DFT results

Formula  Space group  Case  Functional  Remark  Result  experiment
Ni3Si  #221  biaxially strained by +2% in the (001) plane  WC  -  avg. Fermi velocity v_F 1.742 10⁵ m/s  -
GeSi3O8  #71  -  r2SCAN+rVV10  -  electron effective mass 0.42 m_e  -
Mg7Ta  Fm-3m  +1% uniaxial strain along [001]  DFT (PBE)  -  density 3.450 g/cm^3; average nearest-neighbour interatomic distance 3.089 Å; minimum distance from Mg to its nearest neighbors 3.089 Å; maximum distance from Mg to its first-shell neighbors 3.110 Å; avg. transverse strain ε_T -0.376 %  -
ZrSSe  -  two-dimensional crystal  DFT (PBEsol)  doubtful  conduction band minimum below the vacuum level 5.18 eV  -
PdCoOSe  #160  -  r2SCAN meta-GGA  -  DOS within ~0.2 eV of E_F 0.448 states/eV per atom; avg. Fermi velocity v_F 2.735 10⁵ m/s  -
Sr2HfSnO6  #225  -  MACE-MPA-0 (machine-learned potential)  without LO-TO splitting  maximum zone-center phonon frequency (no LO-TO splitting) 789 1/cm  -
Co3PdSi8  C2/m  -  RPBE  -  computed VBM–CBM gap 0.00 eV  -
4H-ZnS  -  P63mc symmetry prior to optimization  DFT (PBEsol)  -  ΔE relative to R3m (form 1) -0.34 meV/atom  -
Ga2Al3P3As2  #8  biaxially strained by -4.5% in the (100) plane  DFT-LDA  -  ΔE vs. the undeformed cell 47.52 meV/atom; average in-plane stress (σ_xx + σ_yy)/2 (tensile > 0) -8.409 GPa  -
AlS  -  two-dimensional crystal, fixed AlSe cell  HSE06@PBE  -  conduction band minimum below the vacuum level 3.24 eV  -
TiCo2Pd  P4mm  -  MACE-MPA-0 (machine-learned potential)  -  lowest ω_opt(Γ) (< 0 if imaginary) 102.6 1/cm  -
Sr2CoTl2O6  #64  -  r2SCAN meta-GGA  -  magnetization M 0.26 μ_B/atom  -
InGaSb2  #156  -  DFT (PBEsol)  without LO-TO splitting  maximum zone-center phonon frequency (no LO-TO splitting) 206 1/cm  -
Ta4Co6RhCu  #8  biaxially strained by -2.4% in the (100) plane  SevenNet-l3i5 (machine-learned potential)  -  atomic volume 13.0 Å³/atom  -
In2ScAlN4  #8  under uniaxial strain of -2% in the [100] direction  r2SCAN+rVV10  -  computed minimum direct band gap 1.840 eV  -
PbSi3C2Ge2  #156  -  DFT (PBEsol)  -  E_form 0.54 eV atom⁻¹  -
Sc2GaN3  C2/m  -  DFT (PBE)  -  density 5.072 g/cm^3; average nearest-neighbour interatomic distance 2.208 Å; cell length a 5.469 Å; b 9.459 Å; unit cell dimension c 5.425 Å; angle between the a and c axes of the conventional cell 109.8 deg  -
HfSi5N8  #166  fixed GeSi5N8 cell  r2SCAN meta-GGA  -  average nearest-neighbour interatomic distance 1.795 Å; mean distance between the hafnium site and the 6 closest atoms 2.034 Å  -
In2Ga3AlN6  #156  -  r2SCAN meta-GGA  without LO-TO splitting  maximum zone-center phonon frequency (no LO-TO splitting) 801 1/cm  -
berndtite (SnS2)  #164  under uniaxial strain of -1% in the [1-100] direction  PBE+D3(BJ)  -  ΔE vs. the undeformed cell 0.830 meV/atom; uniaxial stress (tension positive) -1.154 GPa  -
Sn3N4  #159  -  optB88-vdW  doubtful  hole effective mass (harmonic mean over directions) 1.555 m_e  -
Hf3S5Te  -  two-dimensional crystal, under an in-plane biaxial strain of +3%  DFT (PBE)  -  IP 6.10 eV  -
VOsC2  #62  -  DFT (PBE)  -  magnetization M 0.00 μ_B/atom  -
BaAg2S2  #164  -  DFT-LDA  -  atomic volume 22.2 Å³/atom  volume = 23.97 Å³/atom (diffraction)
fluorite-type PtGa2  #225  -  DFT (PBEsol)  -  atomic volume 17.4 Å³/atom  volume = 17.21 Å³/atom (diffraction)
NaV2O5  #59  under 12 GPa pressure  r2SCAN meta-GGA  doubtful  atomic volume 10.1 Å³/atom  NaV2O5 (Pmmn) at ambient pressure: volume = 12.25 Å³/atom (295 K, diffraction)
ReSeTe  #187  -  rVV10  -  DOS within ~0.2 eV of E_F 0.974 states/eV per atom  -
ZrCo6Ge6  P6/mmm  -1.5% biaxial strain in the (0001) plane  DFT (PBE)  -  strain component in the direction normal to (0001) 0.817 %  -
FeCoGa2  P4/mmm  -3.6% uniaxial strain along [110]  DFT (PBEsol)  -  magnetization M 0.10 μ_B/atom  -
LiAlSn2O6  #146  -  rigid-ion Morse (force field)  without LO-TO splitting  maximum zone-center phonon frequency (no LO-TO splitting) 811 1/cm  -
AgHgN  #187  -  DFT (PBEsol)  -  atomic volume 18.4 Å³/atom  -
In2GaBP4  #6  -  SevenNet-0 (machine-learned potential)  -  atomic volume 20.4 Å³/atom  -